Formula	Symmetry	System	Theory	Remark	Result	experiment
LiAgIn2Se2S2	C2	-	LDA	doubtful: it includes the strain energy of another functional's geometry	alloy formation enthalpy from the I-4 parent compounds LiAgIn2S4 and LiAgIn2Se4 2.099 meV/atom	-
Ti3Al	P63/mmc	-	PET-MAD-S 1.6 (machine-learned potential)	-	V/N 16.7 Å³/atom	volume = 16.72 Å³/atom (300 K, diffraction)
ordered Ga0.75Al0.25Sb	Amm2	+2.4% strain along [001], no Poisson relaxation	HSEsol	-	calculated direct band gap 0.814 eV; E(ε) − E(0) 4.604 meV/atom; longitudinal stress in uniaxial tension (+) or compression (−) 2.155 GPa	-
CsNa2Au3Br6	C2/m	-	MS-B86bl	-	average electron effective mass 0.43 m0	-